Simulation summary

Q: What does r2SCAN give for Ge3 S4 Sn1 (C2/m)?
A: The average nearest-neighbor distance at the 6-coordinate S site is 2.767 Å.

Task: estimate the LDA result for zincblende AlAs (F-43m).
Answer: cell volume per atom 22 Å³ per atom
In the lab, it shows a volume of 22.67 Å³/atom (diffraction).

Q: What does r2SCAN give for MgZn2O3 (magnesium zinc oxide) (P3m1) (at 4 GPa)?
A: The hole effective mass (harmonic mean over directions) is 0.746 m0.

Q: What does PBE give for KLiNb2O6 (R3m) (R3m order with 20% unlike pairs)?
A: The mass per unit volume is 3.597 g/cm3, the mean nearest-neighbour distance is 1.950 Å, the a-axis lattice constant is 5.823 Å and the unit cell dimension c is 30.93 Å.

Task: estimate the LAK result for CrO2 (chromium oxide) (P4_2nm) (remark: not the ground state).
Answer: magnetization M 0.0 μB per atom
When CrO2 (P42/mnm) is measured, the saturation moment per atom is 0.67 μB (approximate).

Q: What does BLYP give for NaLiIn2Se4 (sodium lithium indium selenide) (C222_1)?
A: The hole effective mass (harmonic mean over directions) is 0.603 m0.

Q: What does PET-OMAD-S (machine-learned potential) give for TiTaC2 (titanium tantalum carbide) (P2/m) (+0.75% uniaxial strain along [001])?
A: The cell volume per atom is 10 Å³ per atom.

Task: estimate the PBEsol result for Ba2ZrMoO6 (barium zirconium molybdenum oxide) (Fm-3m) (-1.2% uniaxial strain along [111]).
Answer: a-axis lattice constant 8.197 Å, mass per unit volume 6.729 g/cm3, mean nearest-neighbour distance 2.184 Å, shortest center-to-vertex distance in the Zr coordination polyhedron 2.100 Å, first-shell Zr bond distance (max.) 2.100 Å and average transverse strain 0.365 %